DFT results

Sr₂Ag₂S₂Se [#12] by DFT-r2SCAN (remark: doubtful) => directionally averaged hole effective mass (harmonic mean) 0.455 m0
YAl₂ScO₆ [#1] by M08-HX => computed Eg 8.35 eV
NbW₄Mo [#38] by DFT-r2SCAN => electronic density of states near the Fermi level (within about 0.4 eV) 0.418 states/eV per atom
AlBN₂ [#160] by DFT-PBEsol => length of lattice vector a 2.847 Å, c-axis lattice parameter 14.01 Å, crystallographic density Dx 3.333 g cm⁻³, average nearest-neighbour interatomic distance 1.642 Å, shortest B–neighbor distance in the first coordination shell 1.519 Å, longest B bond length in the first coordination shell 1.519 Å
Nb₄Co [#87] by PET-OMat-S (machine-learned potential) (remark: without LO-TO splitting) => top zone-centre optical mode 250 1/cm
MoSbAs [#12] by DFT-PBEsol => computed Eg 0.00 eV
RbBa₂AgBr₆ [#146] by DFT-PBEsol => frequency of the lowest Γ-point optical mode (negative values denote imaginary frequencies) 32.61 1/cm, orientationally averaged electronic relative permittivity εr,∞ 3.218, direction-averaged n(0) 1.794, signed birefringence (nε − nω) -0.016
BiGeTe₂ [#166] by HISS => computed Eg 0.00 eV
FeNi₄ [#87] by DFT-HSE06 => total magnetic moment per atom 1.29 μB/atom; vs experimental value: Fe0.2Ni0.8 (alloy, Fm-3m): saturation moment per atom 1.03 μB (magnetisation)
manganese aluminum boride MAB phase by r2SCAN+rVV10 => total magnetic moment per atom 0.19 μB/atom
TaVIr₆Al₄ [#139], ε_[001] = +1.2%, uniaxial by SevenNet-0 (machine-learned potential) => energy relative to the unstrained structure 0.577 meV/atom, applied uniaxial stress (σ > 0 for tension) 1.132 GPa
InGaTe₂ [#8] by rev-vdW-DF2 => avg. NN distance at the Te site (3 neighbors) 2.832 Å